DFT results

1. Li5 N1 [Pmma, orthorhombic]: r2SCAN net magnetization 0.00 μB per atom
2. La3 N6 Ti2 [I4/mmm, tetragonal]: r2SCAN net magnetization 0.00 μB per atom
3. Mo1 Ti4 [Fmmm, orthorhombic]: r2SCAN net magnetization 0.00 μB per atom
4. LaAg5In2 [R-3m]: r2SCAN net magnetization 0.00 μB per atom
5. Ag3 Hf1 O5 Rh1 [P31m, trigonal]: r2SCAN net magnetization 0.00 μB per atom
6. C1 Re1 Ta1 [P4/nmm, tetragonal]: r2SCAN net magnetization 0.00 μB per atom
7. Ti2Fe3Al [Cmcm]: r2SCAN net magnetization 0.62 μB per atom
8. Be1 Mg2 N6 Si3 [Cc, monoclinic]: r2SCAN net magnetization 0.00 μB per atom
9. Ca2ScAsS2 [P3m1]: r2SCAN+rVV10 net magnetization 0.00 μB per atom
10. Ba1 F6 Sr1 Ti1 [P2$_1$/m, monoclinic]: r2SCAN+U net magnetization 0.00 μB per atom
11. Cs4TiF10 [C2]: r2SCAN net magnetization 0.00 μB per atom
12. Cu1 Fe1 O2 [Pca2$_1$, orthorhombic]: r2SCAN+U net magnetization 0.00 μB per atom [experiment: Cu1 Fe1 O2 (delafossite, rhombohedral, R-3m): saturation moment per atom = 1.25 μB (powder, in a saturating field, 8 K, pulsed-field magnetization)]
13. Co6 In1 N3 [Cmmm, orthorhombic]: r2SCAN (remark: the magnetic order is undecided) net magnetization 1.07 μB per atom
14. Ca1 Mg1 Mn1 P2 [P3m1, trigonal]: r2SCAN net magnetization 0.00 μB per atom
15. B2 La1 Rh3 [P6/mmm, hexagonal]: r2SCAN net magnetization 0.00 μB per atom
16. As4 La3 [I4/mmm, tetragonal]: r2SCAN+rVV10 net magnetization 0.00 μB per atom
17. As1 F6 K2 Li1 [Pmmn, orthorhombic]: r2SCAN net magnetization 0.00 μB per atom
18. Ge2 Mn2 Ni3 [P$\bar{4}$m2, tetragonal]: r2SCAN net magnetization 1.16 μB per atom
19. Ga3 Lu1 O6 [C2/c, monoclinic]: r2SCAN net magnetization 0.00 μB per atom
20. Cu3 O5 Sn1 [C2/c, monoclinic]: r2SCAN+U (remark: the magnetic order is undecided) net magnetization 0.00 μB per atom
21. Fe1 N2 [Pa$\bar{3}$, cubic]: r2SCAN net magnetization 0.60 μB per atom
22. Cu5 Mo1 O4 [P$\bar{3}$, trigonal]: r2SCAN net magnetization 0.00 μB per atom
23. Hf1 Sb1 Se6 Ti1 [P312, trigonal]: r2SCAN+rVV10 net magnetization 0.00 μB per atom
24. Cu3 Ru3 Ti4 [Pnma, orthorhombic]: r2SCAN net magnetization 0.00 μB per atom